Crystal, Symmetry, Case, Method, Remark, Result, experimental value
CrSeBr, P3m1, -, rVV10, -, lowest optical phonon frequency at Γ (imaginary shown as negative) 112.5 cm^-1, -
Hf2TiSe4Te2, C2/m, "free-standing 2D crystal, 1-layer", rev-vdW-DF2, doubtful: it includes the strain energy of another functional's geometry, ΔE_f -1.01 eV/atom, -
(110)-oriented Nb3IrPt2 surface, P4/mmm, 7.9-Å-thick slab, DFT (r2SCAN), -, electronic DOS in a window of about ±0.2 eV centered on the Fermi energy 1.015 states/eV per atom, -
Fe4PdPtNi10, P2/m, -, MACE-MPA-0 (machine-learned potential), -, ΔE_f -0.10 eV/atom, -
(100)-oriented In5P3Sb2 surface, C2, 9.7-Å-thick slab, DFT (LDA), -, electron affinity χ 3.47 eV, -
Cs2MnI6, Fm-3m, -, PET-OMat-S (machine-learned potential), -, bulk modulus B 6 GPa, -
(10-10)-oriented Sc3Pd2Zn3 surface, P-62m, 11.9-Å-thick slab, HISS+SOC, doubtful: it includes the strain energy of another functional's geometry, E_surf 1.65 J m-2, -
Y6Se2S3, C2/m, "Hf substitutional on Y (next to 6 S), sublattice concentration 1/18", vdW-DF, doubtful: it includes the strain energy of another functional's geometry, ΔE_sub 2.20 eV, -
(101)-oriented LaRhSb2 surface, P4/nmm, 12.0-Å-thick slab, r2SCAN+D3(BJ), -, electronic DOS in a window of about ±0.2 eV centered on the Fermi energy 0.556 states/eV per atom, -
PtNi7Ge5Si3, Pm, "Cu substitutional on Ni (site 2 of 7), sublattice concentration 1/14", hybrid DFT (HSE06), -, electronic DOS in a window of about ±0.4 eV centered on the Fermi energy 0.233 states/eV per atom, -
MgLaRu2Ge2, P4mm, -, DFT (PBEsol), -, electronic DOS in a window of about ±0.4 eV centered on the Fermi energy 0.447 states/eV per atom, -
Ca2NiCu, R3m, -, MACE-MPA-0 (machine-learned potential), -, bulk modulus B 24 GPa, -
KReO4, I4_1/a, "neutral O self-interstitial, 24 atoms/cell", DFT (PBEsol), -, calculated largest gap near E_F 2.906 eV; calculated E_gap (HOMO-LUMO) 2.906 eV, -
Ti3Ni2Si4, C2/m, -, AM05, doubtful: it includes the strain energy of another functional's geometry, ΔE_f -0.80 eV/atom, -
Ta2VO6, P4_2/mnm, "Hf substitutional on vanadium, sublattice concentration 1/4", DFT (r2SCAN), not the ground state; doubtful, net magnetic moment of the simulation cell (spin only) 11 Bohr magnetons, -
(100)-oriented Pd4Ni5 surface, I4/mmm, 7.8-Å-thick slab, hybrid DFT (HSE06), -, calculated energy band gap 0.00 eV, -
Zn2CrAl3O8, R-3m, "neutral Al vacancy, 28-atom cell", PBEsol+SOC, -, net magnetic moment of the simulation cell (spin only) 2.999 Bohr magnetons; maximum local spin moment 1.645 Bohr magnetons; largest single-atom μ_orb (magnitude) 0.039 Bohr magnetons, -
L12 NbRh3, -, "Cu substitutional on Rh, dopant: Cu, 4.17%", hybrid DFT (HSE06), -, electronic DOS in a window of about ±0.4 eV centered on the Fermi energy 0.440 states/eV per atom, -
TiAl3-type Pd3In, I4/mmm, "Rh substituting for Pd (site 2 of 2), 1 in 24", DFT (r2SCAN), -, a 4.112 angstrom; lattice constant c 7.545 angstrom; average of the 12 shortest interatomic distances from the doping site 2.820 angstrom; volumetric strain based on volume per atom -0.192 %, -
TiCoAl, I4mm, "Zr substitutional on Ti, sublattice concentration 1/9", TM, -, electronic DOS in a window of about ±0.4 eV centered on the Fermi energy 0.942 states/eV per atom, -
NbW2Mo, F-43m, "(110) surface, 11.2 Å film", HSE12, -, workfunction 4.72 eV, -
BaPbHgO2Br2, Cm, "neutral O vacancy (4-fold site), 28-atom cell", hybrid DFT (HSE06), -, mean radial shift ⟨Δr⟩ of the defect's first neighbours (negative if inward) -0.433 angstrom; largest displacement magnitude among host-lattice atoms 0.448 angstrom, -
Ti3MoC4, C2/m, -, BEEF-vdW, doubtful: it includes the strain energy of another functional's geometry, ΔE_f -0.70 eV/atom, -
(100)-oriented LuCuO3 surface, Pnma, 12.2-Å-thick slab, hybrid DFT (HSE06), -, calculated energy band gap 1.75 eV, -
Ti6In2N, P-3m1, "(10-10) surface, 15.3 Å film", r2SCAN+D3(BJ)-ATM, -, E_surf 1.95 J m-2, -
In3Cu2Co2Sb3, P3m1, "Ga substituting for Co (next to 1 Cu, 1 In and 6 Sb), 1 in 6", hybrid DFT (HSE06), doubtful: it includes the strain energy of another functional's geometry, ΔE_sub 0.02 eV, -
(010)-oriented Hf6CN5 surface, Cmmm, 6.8-Å-thick slab, hybrid DFT (HSE06), doubtful: it includes the strain energy of another functional's geometry, E_surf 1.43 J m-2, -
rhombohedral double perovskite Ba2BiTaO6, -, "Sr substitutional on Ba, sublattice concentration 1/8", DFT (PBEsol), -, calculated largest gap near E_F 2.399 eV; calculated E_gap (HOMO-LUMO) 2.399 eV, "Ba2BiTaO6 (R-3): band gap = 3.2 eV (film, 40 nm, optical absorption)"
BiSb7S12, Pm, -, rev-vdW-DF2, -, electron effective mass m* 0.49 m_0, -
CaRh3Sn2, P6mm, -, DFT (r2SCAN), -, electronic DOS in a window of about ±0.4 eV centered on the Fermi energy 0.482 states/eV per atom, -
Ti11Sb5, C2, "neutral interstitial N, Sb-rich limit, 32-atom supercell", GAM, doubtful: it includes the strain energy of another functional's geometry, formation energy E_f -0.72 eV, -
MgPtCuIn, F-43m, -, hybrid DFT (HSE06), -, calculated energy band gap 0.00 eV, -